Calculated properties

crystal & symmetry & system & method & result & measured \\
\hline
PdSnS & #198 & - & a model fitted to full electron-phonon transport (PBEsol, on bands fitted to HSE06's, with spin-orbit coupling) & best power factor with electrons, as a mean over directions, by a model fitted to full matrix elements 28 μW/(cm K²) & - \\
Sc5CO5 & C2/m & - & r2SCAN & plasma energy in r2SCAN 3.34 eV; resistivity at 300 K of a square wire 8 nm wide in r2SCAN 33.8 μΩ cm; phonon-limited resistivity at 77 K by Ziman's formula 0.96 μΩ cm; Drude lifetime of the electrons at 300 K in r2SCAN 18.2 fs; rise of the phonon-limited resistivity with temperature at 300 K in r2SCAN 0.496 % per K; ratio of the highest to the lowest resistivity by direction in r2SCAN 1.77 & - \\
AlBN2 & Pmc21 & - & HSE06 & theoretical band gap 5.45 eV & - \\
CoTi$_{2}$O$_{5}$ & #63 & compare: mixture & PBEsol against the same mixture relaxed again & energy in PBEsol above the mixture of its competing phases 5 meV per atom & - \\
B1 HoS & - & - & linear response in r2SCAN & electron-phonon coupling λ 0.71 & - \\
Ti$_{3}$Sn$_{7}$O$_{20}$ & #65 & - & G0W0 with spin-orbit coupling & theoretical band gap 4.16 eV & - \\
GaS & R-3m & - & r2SCAN+D4 & lattice thermal conductivity along a at 300 K by the Boltzmann equation in r2SCAN 34.03 W/(m K); lattice thermal conductivity along b at 300 K by the Boltzmann equation in r2SCAN 34.03 W/(m K); lattice thermal conductivity along c at 300 K by the Boltzmann equation in r2SCAN 2.73 W/(m K); share of the heat-carrying phonons' scattering that is by four-phonon collisions at 300 K by the Boltzmann equation in r2SCAN 9.7 %; free path beyond which half of the heat is carried at 300 K by the Boltzmann equation in r2SCAN 102.8 nm; mean lattice thermal conductivity with one isotope of each element at 300 K by the Boltzmann equation in r2SCAN 24.81 W/(m K) & GaS (P63/mmc): thermal conductivity 10 W/(m K) (single crystal, in the basal plane, 295 K, steady-state heat flow) \\
Mo$_{2}$O$_{3}$ & #167 & - & r2SCAN & formation energy -1.87 eV/atom & - \\